Computed values

Q: What does r2SCAN+rVV10 give for TiSnS2Te2 (P-3m1)?
A: The volume is 25.6 Å³/atom.

Task: estimate the PET-OMat-S (machine-learned potential) result for CuPt3Co3 (Cm) (remark: without LO-TO splitting).
Answer: highest zone-center phonon frequency 230 cm-1

Task: estimate the r²SCAN result for TaTiBa2O6 (Fm-3m) (under 3 GPa pressure).
Answer: density of states within about 0.2 eV of the Fermi level 0.218 states/eV per atom

Task: estimate the HSE06 result for Mg4SSe3 (Amm2) (+1.2% biaxial strain in the (001) plane).
Answer: longest distance from Se to its first shell of neighbours 2.587 Å and strain normal to the (001) plane -1.688 %

Q: What does GGA-PBEsol give for Co2Cr (Cmcm) (biaxially strained by -1% in the (001) plane)?
A: The volume is 10.1 Å³/atom.

Q: What does LDA give for ZrCa2S2Se2 (I4/mmm) (under 1 GPa pressure)?
A: The density of states within about 0.2 eV of the Fermi level is 0.099 states/eV per atom.

Q: What does r²SCAN give for cubic triniobium tin?
A: The formation energy is -0.22 eV/atom.
When NbSn0.3333 (alloy, Pm-3n) is measured, the formation enthalpy is -21.59 kJ/mol (298 K, Knudsen effusion mass spectrometry at high temperature).

Task: estimate the GGA-PBEsol result for InAuPdZr (F-43m) (biaxially strained by -2% in the (111) plane).
Answer: density of states within about 0.2 eV of the Fermi level 0.432 states/eV per atom, mean Fermi velocity 5.772 10⁵ m/s, energy relative to the unstrained cell 12.96 meV/atom and mean in-plane stress, positive in tension -5.457 GPa

Task: estimate the SevenNet-l3i5 (machine-learned potential) result for Bi2ScO4Cl (P4/mmm).
Answer: elastic constant C44 16.73 GPa, Poisson's ratio (Hill average) 0.302, longitudinal speed of sound in a polycrystal 4.111 km/s, transverse speed of sound in a polycrystal 2.189 km/s and elastic Debye temperature 286.9 K

Q: What does PET-OMAD-S (machine-learned potential) give for Nb2WMo4 (Fmm2) (+1.2% uniaxial strain along [010])?
A: The energy relative to the unstrained cell is 1.290 meV/atom and the uniaxial stress, positive in tension is 2.234 GPa.

Q: What does r²SCAN give for CdSiO3 (P21/c) (-2% uniaxial strain along [010])?
A: The lowest optical phonon at the zone centre (negative if imaginary) is 39.73 cm⁻¹.

Q: What does evGW0@r2SCAN give for ordered AgCNTe0.75S0.25 (Pm) (biaxially strained by +1.5% in the (001) plane) (remark: doubtful)?
A: The extinction coefficient at 589 nm is 0.000.

Task: estimate the r2SCAN+D3(BJ) result for TeAsI (P2_1/m) (+2.4% (100) biaxial strain, out-of-plane dimension fixed).
Answer: hole mass (harmonic mean over directions) 0.898 m_e, energy relative to the unstrained cell 7.123 meV/atom and mean in-plane stress, positive in tension 1.381 GPa

Task: estimate the LDA result for Ir3Cr (P6_3/mmc) (+2.25% uniaxial deformation along [0001], cell otherwise fixed).
Answer: net magnetic moment 0.00 μB/atom

Q: What does r²SCAN give for Ca5Au2 (C2/c) (-1.2% uniaxial strain along [010])?
A: The longest distance from Au to its first shell of neighbours is 3.643 Å and the mean transverse strain is 0.409 %.

Task: estimate the DD-r2SCANH result for Li2Ba2AsBi (Amm2).
Answer: theoretical band gap 1.37 eV

Q: What does LDA (VWN) give for GaLi3 (Fm-3m)?
A: The density of states within about 0.2 eV of the Fermi level is 0.399 states/eV per atom and the mean Fermi velocity is 8.022 10⁵ m/s.

Task: estimate the MACE-MPA-0+D3(BJ) (machine-learned potential) result for C4H9N7 (P21/m) (at 8 GPa).
Answer: volume 7.6 Å³/atom
Experiment gives C4H9N7 (P21/m) at ambient pressure a volume of 9.42 Å³/atom (273 K, diffraction).

Task: estimate the r²SCAN result for SnIn3Au2Cu2 (Pmm2).
Answer: lattice constant a 3.683 Å, lattice constant b 4.150 Å, lattice constant c 10.24 Å, density 10.44 g/cm³ and mean distance to the nearest neighbour 2.711 Å

Task: estimate the PET-OMat-S (machine-learned potential) result for IrCo3N (Pm-3m).
Answer: longitudinal speed of sound in a polycrystal 5.354 km/s, transverse speed of sound in a polycrystal 2.867 km/s and elastic Debye temperature 430.9 K

Task: estimate the HSE06 result for Cs3AsO2S2 (Imm2).
Answer: theoretical band gap 4.14 eV

Q: What does HSE06 give for W7Hf2 (P-3m1) (remark: doubtful: it includes the strain energy of another functional's geometry)?
A: The formation energy is 0.07 eV/atom.

Task: estimate the r²SCAN result for HgNa4P2 (R-3m) (-0.75% axial strain in the [0001] direction).
Answer: volume 25.8 Å³/atom
Experimentally, unstrained HgNa4P2 (R-3m) has a volume of 26.32 Å³/atom (diffraction).

Q: What does GGA-PBEsol give for Mo4W2Nb (C2/m) (-1.6% axial strain in the [001] direction)?
A: The density of states within about 0.2 eV of the Fermi level is 0.489 states/eV per atom and the uniaxial stress, positive in tension is -5.288 GPa.

Q: What does HSE06 give for hafnon (hafnium silicate) (+1% uniaxial deformation along [001], cell otherwise fixed)?
A: The theoretical band gap is 7.18 eV.
In the lab, unstrained HfSiO4 (amorphous) shows a band gap of 6.0 eV.

Q: What does SOGGA give for FeRuBa2O6 (I4/mmm) (remark: doubtful: the result may owe much to the strain of another method's geometry)?
A: The net magnetic moment is 0.66 μB/atom.

Task: estimate the HSE06 result for In4BaAs2 (C2/m) (remark: doubtful: it includes the strain energy of another functional's geometry).
Answer: formation energy -0.34 eV/atom

Q: What does GGA-PBEsol give for CoHf3 (Cmcm)?
A: The formation energy is -0.23 eV/atom.

Q: What does r²SCAN give for Mg2CuCo3 (P3m1) (under 4.5 GPa pressure)?
A: The density of states within about 0.2 eV of the Fermi level is 0.494 states/eV per atom, the spin polarisation near the Fermi level is -38.55 % and the largest spin moment on one atom is 1.852 μB.

Task: estimate the SevenNet-l3i5 (machine-learned potential) result for Pt8IrCoNb2 (P-4m2).
Answer: formation energy 0.00 eV/atom

Task: estimate the LDA result for TiTaCo6 (Fm-3m).
Answer: density of states within about 0.2 eV of the Fermi level 1.126 states/eV per atom

Q: What does LDA give for ordered Ba0.5Sr0.5Co2P4 (P4/mmm) (biaxially strained by +3% in the (001) plane)?
A: The density of states within about 0.4 eV of the Fermi level is 0.538 states/eV per atom and the mean in-plane stress, positive in tension is 6.464 GPa.